hexagonal Ti3SeS2 in P-6m2, ε_[0001] = -1%, uniaxial / GFN1-xTB (tight binding) / atomic volume: 16 Å³/atom
hexagonal ordered InGa0.5Al0.5O3 in P-6m2, P = 2 GPa / SevenNet-l3i5 (machine-learned potential) / atomic volume: 11 Å³/atom
tetragonal Pb2ZrNbO6 in P4/mmm, ε_[001] = +2%, uniaxial / DFT (PBE) / atomic volume: 14 Å³/atom
monoclinic H2MnO2 in C2/m, ε_[100] = +1%, uniaxial / rev-vdW-DF2 / atomic volume: 9 Å³/atom [observed: unstrained H2MnO2 (P-3m1): volume 8.20 Å³/atom (300 K, diffraction)]
rhombohedral Lu2Y in R-3m / DFT (PBEsol) / atomic volume: 29 Å³/atom
L12 HfRh3, (001) plane strained biaxially by -1.2% / r²SCAN+SOC / atomic volume: 15 Å³/atom [observed: unstrained HfRh3 (Pm-3m): volume 14.96 Å³/atom (diffraction)]
orthorhombic ZrGe2SiO8 in Amm2 / r2SCAN meta-GGA / atomic volume: 10 Å³/atom
trigonal SnGe2SeTe2 in P3m1 / DFT (PBEsol) / atomic volume: 26 Å³/atom
PtS2 in P-3m1 / GFN1-xTB (tight binding) / atomic volume: 16 Å³/atom [observed: volume 18.26 Å³/atom (diffraction)]
BaSrTiZrO6 in F-43m / DFT (PBEsol) / atomic volume: 13 Å³/atom
tetragonal Hf2ZrMoN4 in P4mm / r2SCAN meta-GGA / atomic volume: 11 Å³/atom
monoclinic Si2GeP4 in P21/m / MACE-MPA-0 (machine-learned potential) / atomic volume: 22 Å³/atom
wurtzite cadmium sulfide in P63mc, (0001) plane strained biaxially by +3% / CHGNet 0.3.0+D3(BJ) (machine-learned potential) / atomic volume: 26 Å³/atom [observed: unstrained CdS (P63mc): volume 25.12 Å³/atom (diffraction)]
tetragonal TaTiNb2Cu4 in P4mm, P = 4 GPa / DFT (PBEsol) / atomic volume: 14 Å³/atom
monoclinic Co3NiCu2 in Cm, ε_[010] = +1%, uniaxial / DFT (PBE) / atomic volume: 11 Å³/atom
rhombohedral lanthanum aluminate in R-3c / SevenNet-l3i5 (machine-learned potential) / atomic volume: 11 Å³/atom [observed: volume 10.85 Å³/atom (diffraction)]
TiMoSe4 in Pmma, at 1 GPa / PBE+D3(BJ) / atomic volume: 20 Å³/atom
CsCl-type cesium auride in Pm-3m, P = 4 GPa / PET-OMAD-S (machine-learned potential) / atomic volume: 30 Å³/atom [observed: CsAu (Pm-3m) at ambient pressure: volume 38.71 Å³/atom (diffraction)]
tetragonal MgPbBi2 in P4/mmm, (001) plane strained biaxially by -1.2% / DFT (PBEsol) / atomic volume: 28 Å³/atom
L12 Ni3Fe / DFT (PBEsol) / atomic volume: 11 Å³/atom [observed: volume 11.14 Å³/atom (diffraction)]
K2AgVSe4 in Fddd / AM05 / atomic volume: 29 Å³/atom [observed: volume 28.67 Å³/atom (diffraction)]
trigonal Co5Cu in P-3m1, (0001) plane strained biaxially by -1.6% / DFT (PBE) / atomic volume: 11 Å³/atom
trigonal Sc2BN3 in P3m1 / r2SCAN meta-GGA / atomic volume: 12 Å³/atom
monoclinic Fe2CoNi in P2/m, ε_[010] = +1%, uniaxial / PET-OMat-S (machine-learned potential) / atomic volume: 11 Å³/atom